Calculated properties

Formula  Symmetry  System  Method  Result  experiment
Zr2WMoS8  Pmm2  -  rev-vdW-DF2  formation energy -1.15 eV per atom  -
Bi₅SiS₄  I4/m  -  r2SCAN meta-GGA  calculated band gap 0.00 eV  -
Sn2ZnO2Cl2  C2/m  -  rev-vdW-DF2  volume 19.5 Å³ per atom  -
C₈O₄Se₂  Pca2₁  -  DFT-LDA  hole mass (harmonic mean over directions) 1.801 m_e  -
Li5PS4Cl2  Amm2  -1.5% uniaxial strain along [010]  DFT-LDA  hole mass (harmonic mean over directions) 1.217 m_e  -
Pb₃ZnSe₂Te₂  Pmm2  -  DFT (PBEsol)  shear modulus (Hill average) 20.94 GPa; Young's modulus (Hill average) 53.02 GPa; Poisson's ratio (Hill average) 0.266; longitudinal speed of sound in a polycrystal 2.921 km/s; transverse speed of sound in a polycrystal 1.649 km/s  -
Ca2MnO3  Immm  +3.6% uniaxial strain along [010]  DD-r2SCANH  largest spin moment on one atom 4.585 μB  -
chalcopyrite AgGaTe₂  -  at 1 GPa  DFT (PBEsol)  volume 29.2 Å³ per atom  AgGaTe2 (I-42d) at ambient pressure: volume 29.51 Å³/atom (diffraction)